Simulation summary

Q: What does DFT-PBEsol give for β-dipotassium carbonate?
A: The mean atomic volume is 16 A^3/atom.
In the lab, K2CO3 (P21/c) shows a volume of 15.71 Å³/atom (diffraction).

Task: estimate the DFT-PBEsol result for Pd6GeSi2 in P-6 (at 9 GPa).
Answer: mean atomic volume 14 A^3/atom

Q: What does DFT-PBEsol give for GaPd₅As in P4/mmm?
A: The mean atomic volume is 15 A^3/atom.

Q: What does GFN1-xTB (tight binding) give for In2AlP3 in P3m1 (-1% biaxial strain in the (11-20) plane)?
A: The mean atomic volume is 24 A^3/atom.

Task: estimate the DFT-PBEsol result for iron platinum in R3̄m.
Answer: mean atomic volume 13 A^3/atom
When FePt (P4/mmm) is measured, the volume is 13.80 Å³/atom (diffraction).

Task: estimate the PET-OMat-S (machine-learned potential) result for Fe₉Re in P6̄m2.
Answer: mean atomic volume 11 A^3/atom

Q: What does DFT-PBE give for Mn6SnBi in P-6m2?
A: The mean atomic volume is 14 A^3/atom.

Q: What does rev-vdW-DF2 give for PbSi₄C₃Ge₂ in R3m (6 GPa)?
A: The mean atomic volume is 14 A^3/atom.

Task: estimate the MACE-MPA-0 (machine-learned potential) result for MnPtSb in P42/mmc.
Answer: mean atomic volume 21 A^3/atom
Experimentally, MnPtSb (F-43m) has a volume of 19.96 Å³/atom (diffraction).

Task: estimate the PET-OMat-S (machine-learned potential) result for Cu₅Ni₄Co in P6̄m2 (10 GPa).
Answer: mean atomic volume 11 A^3/atom

Q: What does DFT-PBEsol give for NaGe₃ in Pm3̄m?
A: The mean atomic volume is 19 A^3/atom.

Task: estimate the Stillinger-Weber (force field) result for Cd2Hg2Se3Te in Pm.
Answer: mean atomic volume 29 A^3/atom